A sheet of Bi2Ga2SeTe2S3 was studied in DFT-PBE (remark: doubtful), where its ionization energy equals 5.32 eV.
ScAl3O6 (space group R-3) was studied in DFT (LDA) (remark: doubtful), where its electron effective mass m* equals 2.44 m0.
Within PET-OMAD-S (machine-learned potential), NbSiC2 (space group P3m1, #156) (remark: without LO-TO splitting) is found to have a maximum zone-center phonon frequency (no LO-TO splitting) of 781 1/cm.
Within MACE-MPA-0 (machine-learned potential), CuGaSe2 (space group I4_1/amd, #141) is found to have a formation energy of -0.26 eV per atom. When CuGaSe2 (I-42d) is measured, the formation enthalpy is -316.6 kJ/mol.
K5SnAs3 (space group P2_1/c, #14) ((001) plane strained biaxially by +1%, remaining dimensions unchanged) was studied in DFT-PBEsol (remark: doubtful), where its hole effective mass (harmonic mean over directions) equals 0.374 m0.
Within DFT-r2SCAN, ordered Sn0.1Si0.4Ge0.5 (space group Imm2, #44) is found to have a calculated energy band gap of 0.46 eV.
Within revTPSS, CoNiGeSi (space group Pmn2_1, #31) (remark: doubtful: it includes the strain energy of another functional's geometry) is found to have a formation energy of -0.47 eV per atom.
Within DFT (LDA), SnGe (space group P63mc) is found to have an energy per atom referenced to the I-4m2 structure of -72.26 meV/atom.
Pb2Rh (space group I4/mcm, #140) was studied in DFT-r2SCAN, where its mass per unit volume equals 12.88 g/cm3, its average nearest-neighbor distance ⟨dNN⟩ equals 2.912 Å, its lattice parameter a equals 6.736 Å, its c lattice constant equals 5.882 Å and its average distance from the Pb site to its 15 nearest neighbors equals 3.366 Å. As measured, it has a = 6.651 Å (CuAl2 type, X-ray diffraction).
CuPt-ordered GaP0.5As0.5 (+2% axial strain in the [11-20] direction) was studied in GFN1-xTB (tight binding), where its E(ε) − E(0) equals 2.493 meV/atom and its uniaxial stress (+ tensile, − compressive) equals 1.702 GPa.
Within DFT-HSE06, a two-dimensional (2D) nanosheet of SnPt2Se6 (constrained to the SnPt2S6 lattice) is found to have a calculated smallest direct gap of 1.925 eV.
Within DFT-r2SCAN, YBi3Cr4O14 (space group R-3m, #166) is found to have a maximum site-projected spin moment of 2.420 μ_B.
LiPdGa2 (space group P4/mmm, #123) (P4/mmm ordered phase, 67% dissimilar pairs) was studied in DFT-PBEsol, where its density of states within about 0.4 eV of the Fermi energy equals 0.330 states/eV per atom and its total-energy difference E − E(ordered Fm-3m) equals 89.18 meV/atom.
B3P2As (space group I-4m2, #119) (-1% axial strain in the [100] direction) was studied in GFN1-xTB (tight binding), where its minimum optical phonon frequency ω_min at the Γ point (imaginary modes negative) equals 190.4 1/cm.
Co2PdSi6 (space group P-3m1, #164) was studied in PET-OMat-S (machine-learned potential), where its minimum optical phonon frequency ω_min at the Γ point (imaginary modes negative) equals 75.07 1/cm.
Within DFT-PBE, W2ReO9 (space group Cmmm, #65) (+1.5% axial strain in the [100] direction) (remark: doubtful) is found to have a density of states within about 0.4 eV of the Fermi energy of 0.155 states/eV per atom.
Within PW91, Ta2NbN3 (space group P-62m, #189) (+4.5% [1-100]/[11-20] shear strain) is found to have a density of states within about 0.2 eV of the Fermi energy of 0.129 states/eV per atom.
Within DFT-PBE, GaAlSe3 (space group C2/m, #12) ((001) plane strained biaxially by +2%, remaining dimensions unchanged) is found to have an average nearest-neighbor distance ⟨dNN⟩ of 2.493 Å, a minimum first-shell coordination distance d_min of Al of 2.563 Å and a largest Al–ligand distance in the first coordination shell of 2.699 Å.
YFe4P2 (space group P4_2/mnm, #136) was studied in DFT-PBE, where its formation energy equals -0.70 eV per atom.
SnGe2 (space group P-6m2, #187) was studied in PET-MAD-S 1.6+D3(BJ) (machine-learned potential), where its volume equals 26.8 A^3/atom.
RuO2 (space group P4_2/mnm, #136) (+2.4% isotropic strain within the (001) plane) was studied in DFT-PBEsol, where its volume equals 10.6 A^3/atom. Experimentally, unstrained RuO2 (P42/mnm) has a volume of 10.46 Å³/atom (diffraction).
trigonal Te (space group P3_221, #154) (+3.6% axial strain in the [0001] direction) was studied in rev-vdW-DF2 (remark: without LO-TO splitting), where its maximum zone-center phonon frequency (no LO-TO splitting) equals 116 1/cm. Experimentally, unstrained Te (P3221) has a highest zone-centre phonon of 141 cm⁻¹ (Raman at room temperature).
L10 AuCu was studied in DFT-PBE, where its c-axis resistivity scaling figure of merit (ρ0λ) equals 9.141 10⁻¹⁶ Ω m².
Cu4O2SeS (space group P2, #3) (-1.5% isotropic strain within the (001) plane) was studied in DFT-PBEsol, where its lattice parameter a equals 4.395 Å, its cell parameter along the b axis equals 4.383 Å, its c lattice constant equals 5.776 Å, its mass per unit volume equals 5.929 g/cm3, its average nearest-neighbor distance ⟨dNN⟩ equals 2.031 Å and its minimum first-shell coordination distance d_min of S equals 2.268 Å.